compound; space group; case; method; remark; result; experiment
B1 N2 Sc1; P-6m2; -; SCAN; -; "density of states within about 0.2 eV of the Fermi level 0.430 states/eV per atom; mean Fermi velocity 1.806 10⁵ m/s"; -
zinc-blende indium nitride; -; (001) biaxial strain, ε = -2%; GFN1-xTB (tight binding); without LO-TO splitting; top optical phonon 434 cm⁻¹; InN (F-43m): highest zone-centre phonon = 457 cm⁻¹ (film, Raman scattering)
As3 C3 Mo1 Nb5; P3m1; -; PET-MAD-S 1.6 (machine-learned potential); -; lowest optical phonon at the zone centre (negative if imaginary) 56.23 cm⁻¹; -
B2 WMo; -; (001) biaxial strain, ε = +1.5%; PBE+rVV10L; -; calculated band gap 0.00 eV; -
delta2-molybdenum mononitride; -; (11-20) biaxial strain, ε = +1.5%; r²SCAN; -; "density of states within about 0.2 eV of the Fermi level 0.484 states/eV per atom; mean Fermi velocity 6.858 10⁵ m/s; energy relative to the unstrained cell 10.29 meV/atom; mean in-plane stress, positive in tension 10.96 GPa"; -
C2 Hf3 N4 Nb3; C2/m; C2/m ordering, 33% unlike pairs; PET-OMat-S (machine-learned potential); -; volume 11.6 Å³ per atom; -
CoNiCu intermetallic; Imm2; -; SevenNet-l3i5 (machine-learned potential); without LO-TO splitting; top optical phonon 263 cm⁻¹; -
TaNb2C3 (tantalum niobium carbide); I4/mmm; -; RPBE; -; density of states within about 0.2 eV of the Fermi level 0.298 states/eV per atom; -
Mn3Co2Pt5 intermetallic; P2/m; under +2.25% shear between [001] and [010]; GGA-PBE; -; "density of states within about 0.2 eV of the Fermi level 0.826 states/eV per atom; spin polarisation near the Fermi level -18.19 %; largest spin moment on one atom 3.632 μB; energy relative to the unstrained cell 1.720 meV/atom; shear stress 1.719 GPa"; -
Ta4AlC3 MAX phase; -; (0001) biaxial strain, ε = +1.2%; GGA-PBEsol; -; volume 12.8 Å³ per atom; unstrained Ta4AlC3 (P63/mmc): volume = 12.64 Å³/atom (293 K, diffraction)
HfScAuGa intermetallic; F-43m; -; GGA-PBEsol; -; volume 18.6 Å³ per atom; -
C1 Pb1 Sn1 Ta1; P3m1; -; r²SCAN; doubtful: it includes the strain energy of another functional's geometry; energy of formation 0.70 eV per atom; -
Mo2 S2 Se1 Te1; P3m1; ε_biax = +1% in the (0001) plane, all other strains zero; rVV10; -; lowest optical phonon at the zone centre (negative if imaginary) 23.63 cm⁻¹; -
InTe; Fm-3m; -1.2% biaxial strain in the (001) plane; PET-OMat-S (machine-learned potential); -; "energy relative to the unstrained cell 2.329 meV/atom; mean in-plane stress, positive in tension -1.024 GPa"; -
Zr3VC4; Pm-3m; -; LDA; -; volume 11.5 Å³ per atom; -
GaYN2; P4/mmm; -; GGA-PBE; -; volume 12.9 Å³ per atom; -
Al6PAs3Sb2; P3m1; -; LDA; -; calculated smallest direct gap 0.319 eV; -
YSc2InN4; I-4m2; +2% biaxial strain in the (001) plane; GGA-PBE; -; calculated band gap 0.75 eV; -
CuAu-ordered GaAlN2; -; -; PBE+D3(BJ); -; energy of formation -1.02 eV per atom; -
PbS; Fm-3m; on the lattice of BaS; r²SCAN; -; hole mass (harmonic mean over directions) 0.277 m_e; unstrained PbS (halite, Fm-3m): hole mass = 0.1 m_e (density-of-states)
RuNiCu2 intermetallic; Cm; -; LDA; doubtful: it includes the strain energy of another functional's geometry; energy of formation 0.24 eV per atom; -
Ga4InN5 (gallium indium nitride); R-3m; (0001) biaxial strain, ε = -0.5%; GGA-PBEsol; -; mean electron mass 0.23 electron masses; -
niobium phosphide (NbP); P-6m2; -; GGA-PBE; without LO-TO splitting; top optical phonon 357 cm⁻¹; NbP (I41md): highest zone-centre phonon = 391 cm⁻¹ (single crystal, Raman at room temperature)
PtCo2NiSi8; P4/mmm; at 4 GPa; GGA-PBEsol; -; calculated band gap 0.00 eV; -